compound & space group & system & lab value & theory & remark & result \\
\hline
AsF5Fr2O & I4mm & -0.8% uniaxial strain along [110] & - & r2SCAN+D4 & - & mean electron mass 0.66 electron masses \\
magnesium lead tin sulfide (MgPb3Sn2S6) & P3m1 & - & - & SG4 & - & volume 23 Å³ per atom \\
Nb2Fe3 intermetallic & I4/mmm & - & - & r²SCAN & - & density 8.342 g/cm³; mean distance to the nearest neighbour 2.607 Å; lattice constant a 3.057 Å; lattice constant c 15.05 Å; mean distance from the Fe site to its 14 nearest neighbours 2.802 Å \\
dichromium nitride (Cr2N) & I4_1/amd & - & - & DFT-LDA & - & density of states within about 0.2 eV of the Fermi level 0.923 states/eV per atom \\
zinc tin hafnium oxide (Zn2SnHfO6) & R3 & - & - & SevenNet-l3i5 (machine-learned potential) & - & energy of formation -2.1 eV per atom \\
wurtzite magnesium sulfide & P6_3mc & started as wurtzite & MgS (Fm-3m): bulk modulus = 78.9 GPa (powder, high-pressure equation of state) & GGA-PBEsol & - & bulk modulus 58 GPa \\
H2HfN2Ti & P4mm & - & - & MACE-MPA-0 (machine-learned potential) & without LO-TO splitting & top optical phonon 1107 cm⁻¹ \\
Au2Ag2Ga intermetallic & Cmcm & - & - & SG4 & - & energy of formation -0.1 eV per atom \\
silver aluminum gallium telluride (Ag2AlGaTe4) & I-4 & - & - & GGA-PBEsol & - & volume 30 Å³ per atom \\
Pb8S5Se3 & Cm & Cm order with 42% unlike pairs & - & PET-OMat-S (machine-learned potential) & without LO-TO splitting & top optical phonon 208 cm⁻¹ \\
thallium sodium chloride (TlNa4Cl5) & Immm & - & - & HSE & - & volume 25 Å³ per atom \\
Al3As4In2P & Imm2 & +3% biaxial strain in the (001) plane & - & GGA-PBEsol & - & lattice constant a 4.218 Å; lattice constant b 4.229 Å; lattice constant c 27.97 Å; density 4.268 g/cm³; mean distance to the nearest neighbour 2.500 Å; shortest distance from Al to its first shell of neighbours 2.432 Å \\